First-principles data

We ran MACE-MPA-0 (machine-learned potential) on rhombohedral intermetallic TaNbMo₃Mn [R3m] and found that its bulk modulus is 191 GPa. We ran MACE-MPA-0 (machine-learned potential) on CdZnSnO4 [Pmma] and found that its bulk modulus is 128 GPa. When monoclinic SnSi₄Ge₅ [Cm] is calculated with SevenNet-l3i5 (machine-learned potential), the bulk modulus is 70 GPa. We ran DFT-PBEsol on ZnSe [P42/mnm] and found that its bulk modulus is 59 GPa. Experiment gives ZnSe (zincblende, F-43m) a bulk modulus of 62.4 GPa. When TiZrC2 [P4/mmm] is calculated with revPBE, the bulk modulus is 222 GPa. We ran EAM (force field) on trigonal intermetallic PtNiCo₃ [P3m1] and found that its bulk modulus is 181 GPa. We ran PET-MAD-S 1.6 (machine-learned potential) on MoSiC2 [P3m1] and found that its bulk modulus is 215 GPa. When PbC3 [P-4m2] (on the lattice of GeC3) is calculated with PET-OMAD-S (machine-learned potential), the bulk modulus is 469 GPa. We ran MACE-MPA-0 (machine-learned potential) on monoclinic PtNi₃GeSi₃ [Pm] and found that its bulk modulus is 158 GPa. When stishovite (SiO₂) [P4₂/mnm] is calculated with PET-MAD-S 1.6 (machine-learned potential), the bulk modulus is 289 GPa. Experimentally, it has a bulk modulus of 313 GPa (rutile type, single crystal, single-crystal XRD compression). When Ge5HfN8 [R-3m] is calculated with SevenNet-l3i5+D3(BJ) (machine-learned potential), the bulk modulus is 206 GPa. We ran DFT-PBEsol on tetragonal potassium lanthanum tin oxide (KLaSn₂O₆) [P4/mmm] (remark: doubtful) and found that its bulk modulus is 157 GPa. We ran DFT (LDA) on Ca2AlSb [Amm2] and found that its bulk modulus is 45 GPa. When trigonal Te is calculated with PET-OMat-S+D3(BJ) (machine-learned potential), the bulk modulus is 34 GPa. When Te (P3221) is measured, the bulk modulus is 23 GPa (298 K). We ran DFT-PBEsol on cubic tantalum vanadium carbide (Ta₃VC₄) [Pm3̄m] and found that its bulk modulus is 335 GPa. When trigonal Sn₆C₅Ge [P3m1] is calculated with SevenNet-0 (machine-learned potential), the bulk modulus is 116 GPa. We ran DFT-PBEsol on tetragonal intermetallic PdPt [P4/mmm] (in the unit cell of NiPt) and found that its bulk modulus is 494 GPa. When trigonal Cd₂HgS₂Te [P3m1] is calculated with Stillinger-Weber (force field), the bulk modulus is 53 GPa. When pyrite FeS2 [Pa-3] is calculated with DFT-PBE, the bulk modulus is 157 GPa. Experiment gives it a bulk modulus of 147.9 GPa (pyrite, from elastic constants). We ran Stillinger-Weber (force field) on HgZnS2 [R3m] and found that its bulk modulus is 87 GPa. When monoclinic scandium gallium aluminum nitride (ScGa₂AlN₄) [Pm] is calculated with PET-MAD-S 1.6 (machine-learned potential), the bulk modulus is 178 GPa. When LaPd5 [P6/mmm] is calculated with MACE-MPA-0 (machine-learned potential), the bulk modulus is 115 GPa. We ran PBE+D3(BJ) on AsTaBr8 [P2/m] and found that its bulk modulus is 16 GPa. We ran MACE-MPA-0 (machine-learned potential) on orthorhombic intermetallic IrNi₃ [Pmm2] and found that its bulk modulus is 242 GPa. When Si2SnGeO8 [Cmm2] is calculated with DFT-PBEsol, the bulk modulus is 246 GPa. We ran DFT-r2SCAN on cubic perovskite BaTiO₃ (pressure 4 GPa, Pm-3m symmetry before optimization) and found that its bulk modulus is 199 GPa. As measured, BaTiO3 (cubic perovskite, Pm-3m) at ambient pressure has a bulk modulus of 200 GPa. When 3C-Ag is calculated with DFT-r2SCAN, the bulk modulus is 105 GPa. In the lab, it shows a bulk modulus of 101 GPa. We ran PET-OMat-S (machine-learned potential) on monoclinic molybdenum nickel silicide (MoNiSi₂) [P2₁] and found that its bulk modulus is 181 GPa. When trigonal PbSi₇C₈ [P3m1] is calculated with GFN1-xTB (tight binding), the bulk modulus is 189 GPa. When tetragonal indium aluminum phosphide (In₂AlP₃) [I4̄m2] is calculated with DFT (LDA), the bulk modulus is 75 GPa. When trigonal Ga₄Te₂SeS [P3m1] is calculated with DFT (LDA), the bulk modulus is 32 GPa. When ZrSnGe2O8 [P2/m] is calculated with SevenNet-0 (machine-learned potential), the bulk modulus is 196 GPa.